Computed values

Task: estimate the PBEsol result for GeTiO4 (Cmmm) (on the lattice of GeSiO4).
Answer: total (electronic + ionic) dielectric constant 27.5

In experiments on ScN (Fm-3m), the static permittivity is 29.5 (film, spectroscopic ellipsometry).
Q: What does PBEsol give for h-ScN (P6_3/mmc, No. 194) (remark: doubtful)?
A: The total (electronic + ionic) dielectric constant is 34.5.

Q: What does PBE+D3(BJ) give for LiOH (P4/nmm, No. 129) (+1% isotropic strain within the (001) plane)?
A: The total (electronic + ionic) dielectric constant is 7.0.

Experimentally, MgO (phase not stated) has a static permittivity of 9.6 (77 K, microwave, typical value).
Task: estimate the PBEsol result for wurtzite MgO (P63mc).
Answer: total (electronic + ionic) dielectric constant 6.0

Q: What does PBEsol give for CSiO4 (I4_1md, No. 109)?
A: The total (electronic + ionic) dielectric constant is 6.1.

Task: estimate the PBE+D3(BJ) result for SiSSe (P3m1, No. 156).
Answer: total (electronic + ionic) dielectric constant 13.6

Experiment gives unstrained ZnSe (zincblende, F-43m) a static permittivity of 9.2.
Q: What does PBEsol give for wurtzite ZnSe (P63mc) (+1% uniaxial strain along [0001], other dimensions held) (remark: doubtful)?
A: The total (electronic + ionic) dielectric constant is 10.2.

Task: estimate the r2SCAN result for YPaO4 (I4_1/amd, No. 141) (+3% isotropic strain within the (001) plane).
Answer: total (electronic + ionic) dielectric constant 27.1

Measurements on unstrained SiC (3C, F-43m) find a static permittivity of 9.7 (298 K).
Q: What does PBEsol give for 3C-SiC (F-43m) (+2% uniaxial strain along [110])?
A: The total (electronic + ionic) dielectric constant is 10.5.

Experiment gives unstrained C (diamond, Fd-3m) a static permittivity of 5.7 (dc).
Task: estimate the PBEsol result for C (Fd-3m) (-1.5% uniaxial strain along [110], other dimensions held).
Answer: total (electronic + ionic) dielectric constant 5.9

Task: estimate the PBEsol result for MgGaAlSe4 (I-4, No. 82) (at 1 GPa).
Answer: total (electronic + ionic) dielectric constant 9.0

Q: What does PBE give for TiSiC2 (P6_3mc, No. 186) ((11-20) plane strained biaxially by +1.6%, remaining dimensions unchanged) (remark: doubtful)?
A: The total (electronic + ionic) dielectric constant is 19.7.

Q: What does PBEsol give for Sc3InGa2N6 (P3m1, No. 156) ((0001) plane strained biaxially by -3.6%, remaining dimensions unchanged)?
A: The total (electronic + ionic) dielectric constant is 34.0.

Q: What does PBEsol give for ZrGe2Si3N8 (C2, No. 5)?
A: The total (electronic + ionic) dielectric constant is 13.6.

Task: estimate the PBEsol result for wurtzite BAs.
Answer: total (electronic + ionic) dielectric constant 9.8

Experiment gives unstrained HfO2 (phase not stated) a static permittivity of 25 (298 K).
Task: estimate the PBEsol result for HfO2 (P4_2/nmc, No. 137) (+0.8% isotropic strain within the (001) plane).
Answer: total (electronic + ionic) dielectric constant 99.0

Task: estimate the PBEsol result for ScAlN2 (Pna21) (-0.75% biaxial strain in the (100) plane).
Answer: total (electronic + ionic) dielectric constant 13.9

Task: estimate the PBEsol result for MgAlSe2I (P2/m, No. 10) (+1.8% shear, axes [001] and [010]).
Answer: total (electronic + ionic) dielectric constant 15.8

Task: estimate the r2SCAN result for HfPtSi (F-43m, No. 216).
Answer: total (electronic + ionic) dielectric constant 17.9

Task: estimate the PBEsol result for ordered AlP0.5As0.5 (R3m, No. 160) (+1% isotropic strain within the (0001) plane).
Answer: total (electronic + ionic) dielectric constant 11.1

Q: What does PBEsol give for ScGaO3 (R3c, No. 161)?
A: The total (electronic + ionic) dielectric constant is 18.0.

When unstrained GaP (cubic, F-43m) is measured, the static permittivity is 11.11.
Q: What does PBEsol give for wurtzite GaP (P6_3mc, No. 186) (+2.4% axial strain along [11-20] at fixed cross-section) (remark: doubtful)?
A: The total (electronic + ionic) dielectric constant is 12.7.

Q: What does PBEsol give for YInN2 (R-3m, No. 166)?
A: The total (electronic + ionic) dielectric constant is 36.3.

In experiments on unstrained LiCl (Fm-3m), the static permittivity is 10.62 (at 166 kHz).
Q: What does PBEsol give for LiCl (P6_3mc, No. 186) ((0001) plane strained biaxially by -2.4%, remaining dimensions unchanged)?
A: The total (electronic + ionic) dielectric constant is 4.3.